Calculated properties

Crystal	Space group	Method	Calculated Eg [eV]	measured
BABF (BaAl(BO3)F2)	No. 176	GW (G₀W₀@r2SCAN)	9.94	BaAl(BO3)F2 (P-62c): optical gap 7.52 eV (UV absorption edge)
AlCoO3	No. 148	HSE06	4.47	-
SnRuFeZr	No. 216	HSE06	0.00	-
Tc2BaO8	No. 12	HSE06	4.58	-
VLaON	No. 129	HSE06	0.00	-
TaLi4NaO5	No. 12	HSE06	5.35	-
Cu2K2CsCl7	No. 139	HSE06	0.30	-
YbSr2SbBr3	No. 123	HSE06	2.00	-
Fe4TiSc	No. 216	r2SCAN	0.00	-
Ga2Rh5Ca2Ge	No. 127	r2SCAN	0.00	-
Pt2ZrScCa	No. 119	r2SCAN	0.00	-
GaCo2Y2	No. 71	r2SCAN	0.00	-